DFT results

wurtzite CuCl [P63mc]
functional: DFT (PBEsol)
elastic-constant Debye temperature TD: 199.6 K
experiment: CuCl (F-43m): Debye temperature 180.4 K (from elastic constants)

tetragonal RuCoGa2 [P4/mmm, #123]
functional: DFT (PBE)
elastic-constant Debye temperature TD: 426.4 K

delafossite copper aluminum dioxide [R-3m, #166]
functional: DFT (PBEsol)
elastic-constant Debye temperature TD: 621.1 K
elastic stiffness constant C11: 301.6 GPa
elastic stiffness constant C12: 77.30 GPa
elastic stiffness constant C13: 96.45 GPa
elastic stiffness constant C33: 583.0 GPa
elastic stiffness constant C44: 39.36 GPa

ε-zirconium(II) hydride [I4/mmm, #139], under 10 GPa
functional: DFT (PBEsol)
remark: doubtful
elastic-constant Debye temperature TD: 429.4 K

elemental ruthenium (Ru)
functional: DFT (PBEsol)
elastic-constant Debye temperature TD: 575.2 K
experiment: Debye temperature 600 K (0 K)

TiC [Fm-3m], on the lattice of ZrC
functional: DFT (r2SCAN)
elastic-constant Debye temperature TD: 624.4 K

defect chalcopyrite cadmium gallium sulfide
functional: DFT (PBEsol)
elastic-constant Debye temperature TD: 279.1 K
experiment: CdGa2S4 (phase not stated): Debye temperature 373 K (80 K, calorimetric, effective value from heat capacity at the stated temperature)

CsCl-type PdCa [Pm-3m]
functional: DFT (r2SCAN)
elastic-constant Debye temperature TD: 235.7 K

rhombohedral Sc2GaAlN4 [R3m, #160]
functional: DFT (PBEsol)
elastic-constant Debye temperature TD: 816.4 K

tetragonal InAl2N3 [I-4m2, #119]
functional: DFT (PBEsol)
elastic-constant Debye temperature TD: 616.5 K

rhombohedral ordered Sc0.5In0.5N [R-3m, #166]
functional: DFT (PBEsol)
elastic-constant Debye temperature TD: 593.7 K

hexagonal diamond elemental silicon
functional: DFT (PBEsol)
elastic-constant Debye temperature TD: 616.9 K
experiment: Si (phase not stated): Debye temperature 625 K (100 to 300 K, calorimetric, chosen to fit specific heat at 100-300 K)

cubic WPtGe2 [Fm-3m, #225]
functional: DFT (PBEsol)
elastic-constant Debye temperature TD: 312.7 K

wurtzite InN [P63mc], -0.5% uniaxial strain along [0001]
functional: DFT (PBEsol)
elastic-constant Debye temperature TD: 372.8 K
experiment: unstrained InN (P63mc): Debye temperature 660 K (calorimetric, fit over narrow temperature range, heat capacity Debye fit)

trigonal Al3PSb2 [P3m1, #156]
functional: DFT (PBEsol)
elastic-constant Debye temperature TD: 326.2 K

tetragonal GaBP2 [P-4m2, #115]
functional: DFT (PBEsol)
elastic-constant Debye temperature TD: 618.8 K

trigonal CaMg2Bi2 [P-3m1, #164], under 2 GPa
functional: DFT (PBEsol)
elastic-constant Debye temperature TD: 227.7 K

trigonal B2AlN3 [P3m1, #156]
functional: DFT (PBEsol)
elastic-constant Debye temperature TD: 1267 K

PdCd [P4/mmm]
functional: DFT (PBEsol)
elastic-constant Debye temperature TD: 268.0 K

gold (Au)
functional: DFT (PBE)
elastic-constant Debye temperature TD: 132.4 K
experiment: Debye temperature 165 K (fcc, 0 K, calorimetric)

NiAs-type PtSn [P63/mmc], at 2 GPa
functional: DFT (PBEsol)
elastic-constant Debye temperature TD: 237.4 K

trigonal HfNbN [P3m1, #156]
functional: DFT (PBEsol)
elastic-constant Debye temperature TD: 445.0 K

tetragonal NbIr [P4/mmm, #123]
functional: DFT (r2SCAN)
elastic-constant Debye temperature TD: 360.7 K

Ir2RhPt [I4/mmm]
functional: DFT (r2SCAN)
elastic-constant Debye temperature TD: 401.4 K

InGaN2 [P3m1]
functional: DFT (PBEsol)
elastic-constant Debye temperature TD: 460.5 K

Pd [Fm-3m]
functional: BLYP
elastic-constant Debye temperature TD: 212.5 K
experiment: Debye temperature 273 K

3R-copper indium oxide
functional: PET-OMAD-S (machine-learned potential)
elastic-constant Debye temperature TD: 315.8 K

tetragonal In2AlAs3 [I-4m2, #119]
functional: DFT (PBEsol)
elastic-constant Debye temperature TD: 272.7 K

trigonal TiVCN [P3m1, #156]
functional: DFT (PBEsol)
elastic-constant Debye temperature TD: 829.1 K

hexagonal AgAl [P63/mmc, #194]
functional: DFT (r2SCAN)
elastic-constant Debye temperature TD: 291.2 K

tetragonal TaTiC2 [P4/mmm, #123]
functional: DFT (PBEsol)
elastic-constant Debye temperature TD: 719.6 K

NbRu2Al [P4/mmm]
functional: DFT (PBEsol)
elastic-constant Debye temperature TD: 488.9 K